First-principles data

| Formula | Space group | System | Functional | Remark | Highest phonon wavenumber at q = 0 (without LO–TO splitting) [cm^-1] | experimental value |
|---|---|---|---|---|---|---|
| Hg5S3SeTe | Imm2 | - | PET-OMAD-S (machine-learned potential) | without LO-TO splitting | 246 | - |
| ZrRhPdAu | Pmmm | - | BEEF-vdW | without LO-TO splitting | 184 | - |
| ordered In0.5Al0.5Si | P4/mmm | - | r²SCAN | without LO-TO splitting | 338 | - |
| MgZn2Te3 | P-4m2 | - | r²SCAN | without LO-TO splitting | 306 | - |
| SnB2ZrS3O3 | P1 | - | MACE-MPA-0 (machine-learned potential) | without LO-TO splitting | 1203 | - |
| BaMg2Sb2 | P-3m1 | - | r²SCAN | without LO-TO splitting | 244 | - |
| tetradymite-type Sb2SeTe2 | - | pressurized to 1 GPa | PBEsol+D3(BJ)-ATM | without LO-TO splitting | 184 | Sb2SeTe2 (rhombohedral tetradymite-type, R-3m) at ambient pressure: highest zone-centre phonon 168 cm⁻¹ (300 K, polarised micro-Raman) |
| RbKZn2P2 | P-3m1 | - | SevenNet-0 (machine-learned potential) | without LO-TO splitting | 234 | - |
| full-Heusler TiCo2Ga | - | biaxially strained by +3% in the (001) plane | SevenNet-l3i5 (machine-learned potential) | without LO-TO splitting | 196 | - |
| ordered Sc0.5Al0.5N | R-3m | - | PET-OMAD-S (machine-learned potential) | without LO-TO splitting | 675 | - |
| BaAg2Zn | R-3m | - | PBEsol | without LO-TO splitting | 162 | - |
| Y6C3Se2S | C2/m | at 3 GPa | HSE06 | without LO-TO splitting | 479 | - |
| Cd3ZnSe3Te | P3m1 | - | PET-MAD-S 1.6 (machine-learned potential) | without LO-TO splitting | 215 | - |
| KRuO3 | P21/m | - | PBEsol | doubtful; without LO-TO splitting | 847 | - |
| CaO2 | C2/c | - | r²SCAN+D3(BJ)-ATM | without LO-TO splitting | 897 | - |
| Sr3VO4 | P2/c | - | r²SCAN | without LO-TO splitting | 484 | - |
| HgZn2S3 | R3m | - | PET-OMat-S+D3(BJ) (machine-learned potential) | without LO-TO splitting | 338 | - |
| Ag2CdVTe4 | I-42m | -1.5% [001] uniaxial strain, lateral dimensions fixed | PBEsol | without LO-TO splitting | 278 | - |
| GaBrI2 | P-1 | at 2 GPa | rVV10 | without LO-TO splitting | 274 | - |
| ordered In0.25Al0.75Sb | P3m1 | - | PBEsol | without LO-TO splitting | 319 | - |
| ordered In0.75Al0.25As | R3m | under uniaxial strain of +0.8% in the [11-20] direction | PBEsol | without LO-TO splitting | 349 | - |
| YPb2SbO6 | C2/m | +1.5% [001]/[010] shear strain | r²SCAN | without LO-TO splitting | 737 | - |
| TiNbMoAl | P4mm | +1.8% [001]/[110] shear strain | HSE06 | without LO-TO splitting | 320 | - |
| V3Zn | P4/mmm | - | HSE06 | without LO-TO splitting | 301 | - |